Relaxed structures from a DFT study of Nb on Sb's site in Sb2S3 (Pnma)

They can include metastable forms and reference structures, such as a clean host or a free molecule. Learned potentials proposed many of the starting structures, and made any amorphous part.

A periodic cell (NbS36Sb23, charge -1, net moment 1 μB), relaxed in HSE06 with forces of up to 0.12 eV/Å left:
60
Lattice="0 0 -11.2231 0 -11.4668 0 -11.522 0 0" pbc="T T T"
S -10.425 -0.842 -10.861
Sb -1.884 -7.005 -10.589
Sb -9.634 -6.905 -10.552
Sb -5.74 -6.989 -10.517
S -2.234 -1.417 -10.251
S -5.987 -1.505 -10.092
S -1.755 -9.32 -9.672
S -9.739 -9.208 -9.657
S -5.772 -9.198 -9.485
Sb -3.986 -2.544 -9.019
Sb -10.998 -2.34 -8.996
S -3.726 -6.392 -8.8
S -7.717 -6.344 -8.799
S -0.004 -6.31 -8.804
Sb -7.887 -2.712 -8.687
Sb -7.651 -8.296 -7.256
S -7.724 -0.655 -7.298
S -3.868 -0.624 -7.314
S -11.349 -0.544 -7.286
Sb -3.791 -8.302 -7.207
Sb -11.483 -8.244 -7.203
S -1.882 -3.517 -6.526
S -9.54 -3.483 -6.402
S -5.736 -3.521 -6.437
S -9.564 -7.164 -6.008
S -5.711 -7.228 -6.028
S -1.885 -7.195 -5.938
Sb -1.917 -1.277 -5.627
Sb -5.705 -1.249 -5.58
Sb -9.56 -1.188 -5.526
Sb -7.632 -4.577 -4.753
Sb -3.79 -4.557 -4.729
Sb -0.085 -4.574 -4.733
S -7.684 -9.969 -4.564
S -11.503 -9.956 -4.543
S -3.796 -10.042 -4.513
S -3.796 -2.27 -3.822
S -0.003 -2.319 -3.794
S -7.617 -2.376 -3.703
Sb -5.74 -8.989 -3.267
Sb -1.897 -8.943 -3.256
Sb -9.586 -8.817 -3.347
S -9.605 -5.248 -3.048
S -5.682 -5.205 -2.986
S -1.912 -5.144 -2.975
S -5.777 -10.974 -1.77
S -9.655 -10.75 -1.798
Sb -9.595 -3.229 -1.661
S -1.815 -10.889 -1.634
Sb -5.762 -3.208 -1.476
Sb -1.904 -3.094 -1.346
S -11.454 -8.043 -1.084
S -3.844 -8.095 -1.001
S -7.634 -8.031 -1.009
S -7.7 -4.251 -0.271
S -3.799 -4.323 -0.221
S -11.454 -4.228 -0.231
Sb -7.758 -10.304 -0.082
Sb -3.814 -10.393 -0.012
Nb -11.52 -10.237 -0.016

A periodic cell (NbS36Sb23, charge -2, net moment 2 μB), relaxed in HSE06:
60
Lattice="0 0 -11.2231 0 -11.4668 0 -11.522 0 0" pbc="T T T"
S -10.542 -0.898 -10.815
Sb -1.756 -6.936 -10.69
Sb -9.532 -6.906 -10.603
Sb -5.622 -6.966 -10.5
S -2.339 -1.444 -10.219
S -6.074 -1.504 -10.065
S -1.688 -9.263 -9.752
S -9.648 -9.175 -9.69
S -5.71 -9.173 -9.487
Sb -4.091 -2.597 -9.027
Sb -11.022 -2.416 -8.98
S -3.708 -6.357 -8.803
S -11.465 -6.279 -8.847
S -7.656 -6.299 -8.816
Sb -7.958 -2.732 -8.681
Sb -7.607 -8.267 -7.304
Sb -3.765 -8.281 -7.26
Sb -11.442 -8.22 -7.277
S -7.787 -0.677 -7.282
S -3.926 -0.654 -7.314
S -11.392 -0.583 -7.292
S -1.949 -3.538 -6.5
S -9.583 -3.499 -6.351
S -5.802 -3.529 -6.404
S -9.538 -7.152 -6.041
S -5.681 -7.225 -6.037
S -1.843 -7.18 -5.987
Sb -5.754 -1.26 -5.561
Sb -1.974 -1.29 -5.64
Sb -9.628 -1.189 -5.515
Sb -7.72 -4.577 -4.725
Sb -3.862 -4.562 -4.693
Sb -0.16 -4.578 -4.684
S -11.471 -9.964 -4.564
S -7.645 -9.957 -4.622
S -3.757 -10.048 -4.544
S -3.852 -2.265 -3.81
S -0.072 -2.311 -3.772
S -7.671 -2.371 -3.678
Sb -9.534 -8.841 -3.37
Sb -5.699 -8.995 -3.304
Sb -1.86 -8.924 -3.301
S -9.663 -5.218 -3.013
S -5.741 -5.195 -2.944
S -1.981 -5.121 -2.941
S -9.554 -10.794 -1.853
S -5.73 -10.973 -1.819
S -1.752 -10.865 -1.692
Sb -9.671 -3.162 -1.645
Sb -5.837 -3.172 -1.48
Sb -1.973 -3.026 -1.271
S -7.579 -8.025 -1.058
S -11.455 -7.882 -1.128
S -3.787 -8.05 -1.038
S -7.776 -4.209 -0.266
Sb -7.645 -10.311 -0.163
S -3.878 -4.3 -0.215
S -11.517 -4.212 -0.227
Nb -11.365 -10.177 -0.131
Sb -3.634 -10.33 -0.008

A periodic cell (NbS36Sb23, charge -3, net moment 1 μB), relaxed in HSE06:
60
Lattice="0 0 -11.2231 0 -11.4668 0 -11.522 0 0" pbc="T T T"
S -10.525 -0.833 -10.893
Sb -1.745 -6.881 -10.456
Sb -9.585 -6.825 -10.463
Sb -5.788 -6.93 -10.388
S -2.302 -1.437 -10.202
S -6.061 -1.47 -10.118
S -1.683 -9.317 -9.858
S -9.716 -9.213 -9.858
S -5.705 -9.267 -9.685
Sb -4.081 -2.584 -9.055
Sb -10.991 -2.362 -9.072
S -7.691 -6.409 -8.831
S -3.719 -6.412 -8.75
S -11.479 -6.327 -8.845
Sb -7.923 -2.755 -8.753
S -7.76 -0.683 -7.338
S -3.928 -0.662 -7.318
S -11.37 -0.582 -7.332
Sb -10.91 -8.962 -6.883
Sb -3.827 -8.234 -6.918
Sb -8.022 -8.809 -6.748
S -1.922 -3.544 -6.54
S -9.57 -3.491 -6.416
S -5.808 -3.536 -6.421
S -9.557 -7.056 -5.984
S -5.606 -7.107 -5.803
S -1.978 -7.178 -5.699
Sb -5.741 -1.265 -5.567
Sb -2.045 -1.333 -5.585
Sb -9.598 -1.164 -5.594
Sb -7.754 -4.567 -4.791
Sb -3.926 -4.668 -4.723
Sb -0.23 -4.57 -4.71
S -7.735 -9.972 -4.552
S -11.389 -9.916 -4.583
S -3.755 -10.046 -4.526
S -3.844 -2.256 -3.872
S -0.067 -2.298 -3.807
S -7.654 -2.361 -3.721
Sb -1.909 -8.686 -3.529
Sb -5.609 -8.86 -3.205
Sb -9.551 -8.638 -3.127
S -9.654 -5.178 -3.034
S -5.735 -5.179 -2.955
S -1.994 -5.067 -2.947
S -5.772 -10.979 -1.904
S -9.615 -10.733 -1.893
S -1.65 -10.886 -1.794
Sb -9.666 -3.106 -1.713
Sb -5.813 -3.138 -1.507
S -3.805 -8.075 -1.292
S -11.437 -7.896 -1.283
Sb -1.962 -2.94 -1.27
S -7.578 -8.035 -1.153
Nb -11.399 -10.129 -0.294
S -7.75 -4.154 -0.317
S -11.513 -4.145 -0.292
Sb -3.562 -10.273 -0.195
S -3.858 -4.25 -0.222
Sb -7.5 -10.278 -0.109

A periodic cell (NbS36Sb23, charge -4, net moment 2 μB), relaxed in HSE06:
60
Lattice="0 0 -11.2231 0 -11.4668 0 -11.522 0 0" pbc="T T T"
S -10.527 -0.872 -10.875
Sb -1.742 -6.885 -10.484
Sb -9.564 -6.819 -10.481
Sb -5.766 -6.922 -10.352
S -2.295 -1.429 -10.212
S -6.036 -1.491 -10.095
S -1.73 -9.295 -9.844
S -9.648 -9.184 -9.843
S -5.706 -9.232 -9.656
Sb -4.06 -2.604 -9.07
Sb -11.017 -2.437 -9.094
S -11.471 -6.327 -8.872
S -7.685 -6.353 -8.826
S -3.726 -6.35 -8.759
Sb -7.931 -2.789 -8.751
S -7.773 -0.696 -7.36
S -3.908 -0.674 -7.321
S -11.396 -0.616 -7.347
Sb -10.924 -8.951 -6.869
Sb -3.782 -8.163 -6.906
Sb -8.03 -8.775 -6.776
S -1.927 -3.546 -6.516
S -9.574 -3.499 -6.41
S -5.793 -3.539 -6.429
S -9.569 -7.04 -5.982
S -5.613 -7.074 -5.804
S -1.979 -7.094 -5.702
Sb -5.725 -1.275 -5.56
Sb -2.039 -1.314 -5.587
Sb -9.61 -1.162 -5.622
Sb -7.745 -4.578 -4.766
Sb -3.918 -4.694 -4.748
Sb -0.231 -4.584 -4.714
S -7.739 -9.967 -4.585
S -11.38 -9.948 -4.571
S -3.751 -10.032 -4.548
S -3.851 -2.259 -3.869
S -0.069 -2.307 -3.807
S -7.641 -2.354 -3.728
Sb -1.912 -8.784 -3.359
Sb -5.622 -8.891 -3.224
Sb -9.547 -8.684 -3.12
S -9.637 -5.165 -3.023
S -5.745 -5.169 -2.947
S -1.991 -5.066 -2.938
S -5.788 -10.993 -1.937
S -9.563 -10.767 -1.891
S -1.71 -10.887 -1.821
Sb -9.657 -3.076 -1.719
Sb -5.81 -3.115 -1.516
S -3.802 -8.099 -1.302
S -11.467 -7.888 -1.267
Sb -1.965 -2.942 -1.31
S -7.563 -8.033 -1.179
S -11.497 -4.133 -0.304
S -7.753 -4.121 -0.32
Sb -3.596 -10.299 -0.161
Nb -11.398 -10.147 -0.23
S -3.853 -4.246 -0.244
Sb -7.573 -10.268 -0.144

A periodic cell (NbS36Sb23, charge +1, net moment 1 μB), relaxed in HSE06:
60
Lattice="0 0 -11.2231 0 -11.4668 0 -11.522 0 0" pbc="T T T"
Sb -3.786 -10.306 -11.197
Sb -1.734 -7.01 -10.552
Sb -5.608 -6.984 -10.492
Sb -9.485 -6.924 -10.51
S -10.276 -0.924 -10.536
S -2.111 -1.453 -10.152
S -5.771 -1.534 -10.033
S -1.634 -9.342 -9.687
S -9.656 -9.235 -9.663
S -5.675 -9.241 -9.52
Sb -0.071 -2.276 -9
Sb -3.873 -2.639 -8.861
S -7.605 -6.35 -8.777
S -3.681 -6.424 -8.773
S -11.443 -6.308 -8.773
Sb -7.589 -2.5 -8.603
S -3.873 -0.613 -7.333
S -0.092 -0.474 -7.275
S -7.844 -0.44 -7.327
Sb -11.435 -8.257 -7.191
Sb -7.611 -8.29 -7.184
Sb -3.748 -8.335 -7.167
S -6.012 -3.331 -6.801
S -1.933 -3.458 -6.551
S -9.674 -3.446 -6.5
S -9.515 -7.163 -5.968
S -5.661 -7.246 -5.984
S -1.841 -7.233 -5.903
Sb -2.017 -1.197 -5.611
Sb -5.816 -1.145 -5.605
Sb -9.718 -1.183 -5.532
Sb -0.079 -4.507 -4.916
Sb -7.839 -4.556 -4.745
Sb -3.876 -4.621 -4.698
S -3.749 -10.076 -4.496
S -11.424 -9.992 -4.549
S -7.613 -10 -4.54
S -4.022 -2.298 -3.964
S -7.711 -2.293 -3.835
S -0.068 -2.322 -3.817
Sb -1.808 -9.002 -3.257
Sb -9.522 -8.879 -3.284
Sb -5.682 -8.999 -3.247
S -9.647 -5.185 -3.08
S -2.04 -5.166 -3.091
S -5.801 -5.213 -3.029
S -9.595 -10.842 -1.751
S -5.699 -10.976 -1.725
S -1.688 -10.953 -1.619
Sb -9.662 -3.148 -1.616
Sb -5.825 -3.239 -1.493
Sb -1.998 -3.174 -1.492
S -11.389 -8.023 -1.073
S -7.588 -8.062 -0.997
S -3.756 -8.093 -1.007
S -0.07 -4.249 -0.357
S -7.769 -4.227 -0.279
S -3.864 -4.317 -0.242
Nb -11.412 -10.251 -0.101
Sb -7.654 -10.308 -0.026

A periodic cell (NbS36Sb23), relaxed in HSE06 with forces of up to 0.12 eV/Å left:
60
Lattice="0 0 -11.2231 0 -11.4668 0 -11.522 0 0" pbc="T T T"
S -10.496 -0.79 -10.875
Sb -5.723 -7.014 -10.565
Sb -1.873 -6.996 -10.535
Sb -9.591 -6.884 -10.458
S -2.21 -1.45 -10.186
S -5.98 -1.481 -10.11
S -1.704 -9.368 -9.686
S -9.742 -9.235 -9.671
S -5.755 -9.245 -9.537
Sb -4.007 -2.556 -8.993
Sb -11.163 -2.283 -9.019
S -7.705 -6.375 -8.786
S -3.714 -6.432 -8.795
S -11.511 -6.314 -8.757
Sb -7.912 -2.622 -8.754
S -7.734 -0.619 -7.295
S -3.89 -0.624 -7.306
S -11.411 -0.503 -7.281
Sb -11.478 -8.267 -7.151
Sb -7.652 -8.334 -7.204
Sb -3.777 -8.338 -7.17
S -5.766 -3.512 -6.454
S -1.893 -3.498 -6.54
S -9.566 -3.468 -6.444
S -9.552 -7.167 -5.998
S -5.704 -7.232 -6.036
S -1.886 -7.204 -5.916
Sb -1.938 -1.263 -5.625
Sb -5.728 -1.245 -5.575
Sb -9.582 -1.193 -5.543
Sb -7.63 -4.556 -4.786
Sb -3.783 -4.545 -4.757
Sb -0.05 -4.555 -4.747
S -7.655 -9.957 -4.551
S -11.479 -9.942 -4.554
S -3.785 -10.034 -4.497
S -3.814 -2.279 -3.819
S -0.006 -2.315 -3.786
S -7.644 -2.371 -3.71
Sb -5.723 -8.952 -3.267
Sb -1.867 -8.948 -3.252
Sb -9.565 -8.798 -3.338
S -9.62 -5.25 -3.058
S -5.7 -5.231 -3.025
S -1.913 -5.15 -2.998
S -5.753 -10.96 -1.764
S -9.669 -10.737 -1.794
Sb -9.594 -3.249 -1.653
S -1.751 -10.893 -1.615
Sb -5.768 -3.26 -1.5
Sb -1.911 -3.138 -1.381
S -11.432 -8.054 -1.13
S -3.815 -8.097 -0.989
S -7.632 -8.042 -1.003
S -7.699 -4.293 -0.27
S -3.806 -4.349 -0.22
S -11.469 -4.226 -0.214
Sb -7.695 -10.321 -0.084
Sb -3.824 -10.395 -0.014
Nb -11.49 -10.143 -0.021

A periodic cell (NbS36Sb23, charge +2), relaxed in DD-RSH-CAM:
60
Lattice="0 0 -11.2231 0 -11.4668 0 -11.522 0 0" pbc="T T T"
Sb -3.859 -10.33 -11.22
Sb -5.619 -7.002 -10.553
S -10.365 -0.805 -10.591
Sb -9.465 -6.887 -10.458
Sb -1.753 -7.046 -10.427
S -2.135 -1.458 -10.155
S -5.766 -1.539 -10.053
S -1.628 -9.426 -9.66
S -9.68 -9.222 -9.662
S -5.681 -9.251 -9.533
Sb -0.095 -2.236 -9.003
Sb -3.877 -2.651 -8.861
S -7.619 -6.357 -8.77
S -3.647 -6.448 -8.765
S -11.458 -6.316 -8.714
Sb -7.579 -2.503 -8.606
S -3.869 -0.613 -7.339
S -0.071 -0.452 -7.271
S -7.833 -0.439 -7.329
Sb -7.615 -8.316 -7.174
Sb -3.749 -8.37 -7.13
Sb -11.435 -8.289 -7.134
S -6.004 -3.341 -6.8
S -1.9 -3.444 -6.599
S -9.659 -3.45 -6.51
S -5.663 -7.239 -6.002
S -1.849 -7.267 -5.852
S -9.513 -7.183 -5.943
Sb -5.786 -1.151 -5.612
Sb -1.996 -1.201 -5.618
Sb -9.69 -1.193 -5.523
Sb -0.065 -4.51 -4.934
Sb -7.823 -4.562 -4.768
Sb -3.864 -4.627 -4.698
S -11.423 -10.012 -4.561
S -3.757 -10.072 -4.489
S -7.612 -10.005 -4.544
S -4.002 -2.299 -3.967
S -7.7 -2.308 -3.83
S -0.06 -2.33 -3.822
Sb -1.808 -9.008 -3.271
Sb -9.517 -8.883 -3.323
Sb -5.685 -8.973 -3.242
S -9.646 -5.208 -3.098
S -2.021 -5.178 -3.097
S -5.781 -5.234 -3.043
S -5.729 -10.972 -1.727
S -9.626 -10.818 -1.747
S -1.66 -10.935 -1.585
Sb -9.653 -3.186 -1.644
Sb -5.799 -3.271 -1.48
Sb -1.983 -3.19 -1.498
S -11.368 -8.081 -1.107
S -3.771 -8.099 -1.009
S -7.598 -8.037 -0.977
S -7.763 -4.261 -0.286
S -0.063 -4.245 -0.338
S -3.837 -4.352 -0.231
Nb -11.451 -10.164 -0.082
Sb -7.695 -10.304 -0.023

A periodic cell (NbS36Sb23, net moment 2 μB), relaxed in DD-RSH-CAM:
60
Lattice="0 0 -11.2231 0 -11.4668 0 -11.522 0 0" pbc="T T T"
Sb -7.904 -10.328 -11.17
Sb -9.807 -7.01 -10.595
Sb -2.009 -6.949 -10.562
Sb -5.917 -6.982 -10.43
S -1.355 -1.05 -10.403
S -9.427 -1.46 -10.127
S -5.748 -1.526 -10.025
S -9.886 -9.323 -9.649
S -1.905 -9.213 -9.606
S -5.878 -9.22 -9.456
Sb -11.431 -2.37 -8.966
S -7.846 -6.369 -8.762
S -3.931 -6.321 -8.769
S -0.084 -6.307 -8.795
Sb -7.638 -2.633 -8.838
Sb -3.908 -2.485 -8.617
S -7.621 -0.604 -7.327
S -11.396 -0.519 -7.265
S -3.659 -0.435 -7.311
Sb -7.77 -8.285 -7.189
Sb -3.916 -8.258 -7.197
Sb -0.074 -8.23 -7.185
S -5.485 -3.331 -6.777
S -9.514 -3.467 -6.513
S -1.8 -3.443 -6.486
S -5.846 -7.239 -5.953
S -1.986 -7.139 -5.959
S -9.67 -7.179 -5.917
Sb -9.451 -1.188 -5.584
Sb -5.632 -1.135 -5.599
Sb -1.732 -1.179 -5.512
Sb -11.403 -4.519 -4.879
Sb -7.61 -4.606 -4.703
Sb -3.637 -4.561 -4.735
S -7.813 -10.08 -4.484
S -3.941 -10.014 -4.543
S -0.134 -10.004 -4.527
S -7.467 -2.293 -3.93
S -11.408 -2.305 -3.818
S -3.776 -2.286 -3.83
Sb -2.045 -8.931 -3.251
Sb -9.748 -9.018 -3.194
Sb -5.882 -9.022 -3.238
S -9.44 -5.166 -3.067
S -1.82 -5.157 -3.059
S -5.66 -5.201 -3.017
S -5.853 -10.997 -1.725
S -1.999 -10.901 -1.722
S -9.869 -10.946 -1.594
Sb -1.786 -3.104 -1.558
Sb -9.448 -3.172 -1.471
Sb -5.623 -3.208 -1.511
S -7.797 -8.117 -0.998
S -3.968 -8.077 -0.993
S -0.123 -8.005 -1.037
S -11.389 -4.261 -0.342
S -3.672 -4.189 -0.27
S -7.569 -4.303 -0.244
Sb -3.959 -10.331 -0.04
Nb -0.241 -10.277 -0.014

A periodic cell (NbS36Sb23, charge -1, net moment 1 μB), relaxed in DD-RSH-CAM with forces of up to 0.10 eV/Å left:
60
Lattice="0 0 -11.2231 0 -11.4668 0 -11.522 0 0" pbc="T T T"
S -10.425 -0.843 -10.86
Sb -1.883 -7.002 -10.591
Sb -9.633 -6.905 -10.554
Sb -5.74 -6.987 -10.517
S -2.232 -1.415 -10.253
S -5.984 -1.507 -10.093
S -1.753 -9.323 -9.676
S -9.739 -9.211 -9.659
S -5.772 -9.199 -9.482
Sb -3.983 -2.549 -9.017
Sb -11.019 -2.344 -8.999
S -3.725 -6.391 -8.798
S -7.718 -6.34 -8.798
S -0.004 -6.307 -8.804
Sb -7.883 -2.714 -8.692
Sb -7.65 -8.298 -7.254
S -7.724 -0.653 -7.302
S -3.867 -0.622 -7.315
S -11.354 -0.541 -7.285
Sb -3.791 -8.304 -7.204
Sb -11.481 -8.247 -7.202
S -1.882 -3.518 -6.525
S -9.541 -3.486 -6.405
S -5.737 -3.523 -6.441
S -9.563 -7.161 -6.003
S -5.71 -7.225 -6.023
S -1.884 -7.193 -5.933
Sb -1.917 -1.274 -5.623
Sb -5.706 -1.248 -5.578
Sb -9.56 -1.188 -5.525
Sb -7.632 -4.579 -4.753
Sb -3.79 -4.559 -4.732
Sb -0.083 -4.576 -4.736
S -7.686 -9.972 -4.567
S -11.502 -9.959 -4.547
S -3.795 -10.044 -4.517
S -3.799 -2.27 -3.821
S -0.001 -2.317 -3.793
S -7.617 -2.374 -3.702
Sb -5.741 -8.988 -3.268
Sb -1.897 -8.941 -3.257
Sb -9.588 -8.817 -3.346
S -9.604 -5.249 -3.047
S -5.682 -5.205 -2.985
S -1.912 -5.144 -2.974
S -5.777 -10.978 -1.771
S -9.657 -10.754 -1.796
Sb -9.594 -3.225 -1.661
S -1.813 -10.892 -1.632
Sb -5.761 -3.203 -1.476
Sb -1.904 -3.09 -1.347
S -11.455 -8.042 -1.086
S -3.844 -8.092 -1.004
S -7.633 -8.03 -1.01
S -7.699 -4.252 -0.268
S -3.798 -4.324 -0.218
S -11.451 -4.227 -0.224
Sb -7.757 -10.306 -0.079
Sb -3.812 -10.393 -0.01
Nb -11.52 -10.235 -0.018

A periodic cell (NbS36Sb23, charge -2, net moment 2 μB), relaxed in DD-RSH-CAM:
60
Lattice="0 0 -11.2231 0 -11.4668 0 -11.522 0 0" pbc="T T T"
S -10.55 -0.89 -10.832
Sb -1.766 -6.932 -10.684
Sb -9.531 -6.9 -10.607
Sb -5.618 -6.966 -10.512
S -2.334 -1.445 -10.226
S -6.081 -1.505 -10.068
S -1.678 -9.256 -9.747
S -9.644 -9.178 -9.691
S -5.705 -9.176 -9.489
Sb -4.091 -2.598 -9.032
Sb -11.048 -2.407 -9.002
S -3.699 -6.358 -8.802
S -11.462 -6.282 -8.847
S -7.654 -6.302 -8.818
Sb -7.943 -2.757 -8.676
Sb -7.602 -8.266 -7.299
Sb -3.761 -8.284 -7.255
Sb -11.432 -8.221 -7.273
S -7.796 -0.682 -7.294
S -3.93 -0.652 -7.318
S -11.412 -0.583 -7.284
S -1.954 -3.545 -6.493
S -9.594 -3.505 -6.35
S -5.803 -3.535 -6.404
S -9.528 -7.154 -6.031
S -5.673 -7.225 -6.033
S -1.838 -7.188 -5.982
Sb -5.762 -1.258 -5.563
Sb -1.981 -1.282 -5.644
Sb -9.631 -1.188 -5.52
Sb -7.725 -4.584 -4.715
Sb -3.862 -4.563 -4.694
Sb -0.156 -4.58 -4.682
S -11.463 -9.965 -4.567
S -7.64 -9.959 -4.627
S -3.756 -10.043 -4.55
S -3.867 -2.265 -3.802
S -0.074 -2.307 -3.771
S -7.675 -2.368 -3.678
Sb -9.53 -8.846 -3.368
Sb -5.7 -8.996 -3.301
Sb -1.854 -8.926 -3.306
S -9.667 -5.22 -3.001
S -5.746 -5.195 -2.938
S -1.986 -5.12 -2.93
S -5.718 -10.976 -1.815
S -9.549 -10.797 -1.848
S -1.741 -10.869 -1.697
Sb -9.676 -3.149 -1.642
Sb -5.839 -3.165 -1.481
Sb -1.976 -3.03 -1.287
S -7.572 -8.02 -1.057
S -11.452 -7.884 -1.133
S -3.783 -8.047 -1.047
S -7.78 -4.201 -0.26
Sb -7.642 -10.31 -0.152
S -3.881 -4.293 -0.211
S -11.515 -4.204 -0.217
Nb -11.367 -10.172 -0.133
Sb -3.627 -10.33 -0.012

A periodic cell (NbS36Sb23, charge -3, net moment 1 μB), relaxed in DD-RSH-CAM:
60
Lattice="0 0 -11.2231 0 -11.4668 0 -11.522 0 0" pbc="T T T"
S -10.539 -0.833 -10.885
Sb -1.731 -6.88 -10.46
Sb -9.566 -6.823 -10.463
Sb -5.75 -6.941 -10.394
S -2.313 -1.418 -10.206
S -6.063 -1.478 -10.102
S -1.671 -9.32 -9.862
S -9.709 -9.217 -9.88
S -5.683 -9.279 -9.686
Sb -4.075 -2.594 -9.063
Sb -11.069 -2.409 -9.117
S -7.676 -6.423 -8.827
S -11.46 -6.319 -8.84
Sb -7.941 -2.784 -8.773
S -3.706 -6.406 -8.748
S -7.78 -0.701 -7.352
S -3.925 -0.658 -7.317
S -11.429 -0.589 -7.327
Sb -10.912 -8.959 -6.896
Sb -3.791 -8.234 -6.894
Sb -7.995 -8.772 -6.781
S -1.936 -3.547 -6.515
S -9.595 -3.504 -6.41
S -5.803 -3.55 -6.426
S -9.549 -7.052 -5.979
S -5.611 -7.12 -5.803
S -1.971 -7.153 -5.675
Sb -5.753 -1.278 -5.575
Sb -2.034 -1.309 -5.607
Sb -9.624 -1.175 -5.614
Sb -7.744 -4.575 -4.765
Sb -3.912 -4.648 -4.723
Sb -0.199 -4.566 -4.707
S -7.724 -9.974 -4.565
S -11.368 -9.93 -4.582
S -3.75 -10.033 -4.521
S -3.864 -2.257 -3.843
S -0.071 -2.294 -3.792
S -7.66 -2.352 -3.722
Sb -1.897 -8.703 -3.452
Sb -5.623 -8.848 -3.229
Sb -9.54 -8.659 -3.166
S -9.652 -5.167 -3.015
S -5.759 -5.18 -2.944
S -1.983 -5.075 -2.925
S -5.756 -10.972 -1.907
S -9.605 -10.743 -1.893
S -1.657 -10.879 -1.806
Sb -9.656 -3.087 -1.704
Sb -5.817 -3.129 -1.507
S -3.798 -8.058 -1.282
S -11.443 -7.887 -1.287
Sb -1.978 -2.959 -1.332
S -7.56 -8.027 -1.15
Nb -11.403 -10.116 -0.294
S -7.759 -4.151 -0.301
S -11.499 -4.121 -0.271
Sb -3.596 -10.266 -0.18
S -3.866 -4.249 -0.227
Sb -7.519 -10.274 -0.127

A periodic cell (NbS36Sb23, charge -4, net moment 2 μB), relaxed in DD-RSH-CAM:
60
Lattice="0 0 -11.2231 0 -11.4668 0 -11.522 0 0" pbc="T T T"
S -10.523 -0.863 -10.879
Sb -1.738 -6.888 -10.477
Sb -9.558 -6.816 -10.49
Sb -5.754 -6.933 -10.363
S -2.292 -1.426 -10.22
S -6.043 -1.508 -10.086
S -1.715 -9.297 -9.841
S -9.652 -9.188 -9.839
S -5.7 -9.243 -9.647
Sb -4.052 -2.606 -9.069
Sb -11.06 -2.458 -9.136
S -11.451 -6.323 -8.872
S -7.69 -6.371 -8.821
S -3.72 -6.359 -8.761
Sb -7.938 -2.821 -8.767
S -7.783 -0.718 -7.371
S -3.915 -0.669 -7.326
S -11.427 -0.619 -7.339
Sb -10.903 -8.959 -6.888
Sb -3.768 -8.166 -6.888
Sb -7.987 -8.74 -6.789
S -1.945 -3.556 -6.501
S -5.803 -3.555 -6.436
S -9.59 -3.514 -6.405
S -9.56 -7.047 -5.978
S -5.613 -7.077 -5.796
S -1.962 -7.087 -5.698
Sb -5.75 -1.283 -5.572
Sb -2.037 -1.302 -5.61
Sb -9.627 -1.164 -5.633
Sb -3.912 -4.67 -4.742
Sb -7.751 -4.581 -4.743
Sb -0.209 -4.578 -4.706
S -7.72 -9.954 -4.597
S -3.754 -10.032 -4.554
S -11.376 -9.942 -4.58
S -3.866 -2.26 -3.848
S -0.07 -2.298 -3.797
S -7.651 -2.347 -3.727
Sb -1.911 -8.786 -3.352
Sb -5.622 -8.881 -3.226
Sb -9.546 -8.705 -3.154
S -9.65 -5.156 -3.004
S -5.761 -5.17 -2.936
S -1.99 -5.066 -2.919
S -5.77 -10.988 -1.933
S -9.554 -10.777 -1.889
S -1.708 -10.881 -1.828
Sb -9.661 -3.046 -1.71
Sb -5.817 -3.109 -1.517
S -3.799 -8.082 -1.279
S -11.466 -7.89 -1.27
Sb -1.98 -2.953 -1.34
S -7.557 -8.029 -1.177
S -11.483 -4.116 -0.286
S -7.768 -4.115 -0.308
Sb -3.598 -10.294 -0.161
Nb -11.394 -10.142 -0.234
S -3.866 -4.237 -0.24
Sb -7.561 -10.265 -0.141

A periodic cell (NbS36Sb23, charge +1, net moment 1 μB), relaxed in DD-RSH-CAM:
60
Lattice="0 0 -11.2231 0 -11.4668 0 -11.522 0 0" pbc="T T T"
Sb -3.784 -10.309 -11.197
Sb -1.735 -7.01 -10.553
Sb -5.61 -6.981 -10.492
Sb -9.485 -6.923 -10.513
S -10.271 -0.924 -10.542
S -2.111 -1.454 -10.156
S -5.775 -1.534 -10.037
S -1.634 -9.346 -9.688
S -9.656 -9.237 -9.665
S -5.675 -9.241 -9.518
Sb -0.069 -2.277 -9.001
Sb -3.876 -2.643 -8.863
S -3.678 -6.422 -8.772
S -11.443 -6.306 -8.773
S -7.607 -6.347 -8.775
Sb -7.596 -2.502 -8.606
S -3.875 -0.611 -7.336
S -0.091 -0.472 -7.276
S -7.845 -0.438 -7.326
Sb -11.433 -8.258 -7.189
Sb -7.61 -8.291 -7.182
Sb -3.748 -8.337 -7.163
S -6.012 -3.336 -6.803
S -1.933 -3.46 -6.553
S -9.674 -3.446 -6.501
S -9.514 -7.161 -5.962
S -5.659 -7.243 -5.98
S -1.84 -7.231 -5.898
Sb -2.019 -1.196 -5.61
Sb -5.817 -1.145 -5.608
Sb -9.718 -1.18 -5.528
Sb -0.079 -4.511 -4.914
Sb -7.836 -4.558 -4.749
Sb -3.874 -4.621 -4.701
S -11.424 -9.993 -4.553
S -3.749 -10.079 -4.5
S -7.614 -10.001 -4.544
S -4.021 -2.295 -3.963
S -7.711 -2.291 -3.834
S -0.07 -2.321 -3.815
Sb -1.809 -8.999 -3.259
Sb -9.523 -8.878 -3.284
Sb -5.682 -8.997 -3.249
S -9.648 -5.187 -3.079
S -2.037 -5.168 -3.088
S -5.801 -5.214 -3.028
S -5.699 -10.979 -1.727
S -9.596 -10.844 -1.749
S -1.687 -10.952 -1.616
Sb -9.662 -3.145 -1.617
Sb -5.825 -3.236 -1.49
Sb -1.997 -3.17 -1.489
S -11.388 -8.025 -1.075
S -7.586 -8.059 -0.999
S -3.758 -8.092 -1.009
S -0.069 -4.25 -0.353
S -7.771 -4.228 -0.275
S -3.863 -4.319 -0.238
Nb -11.414 -10.251 -0.1
Sb -7.654 -10.309 -0.024
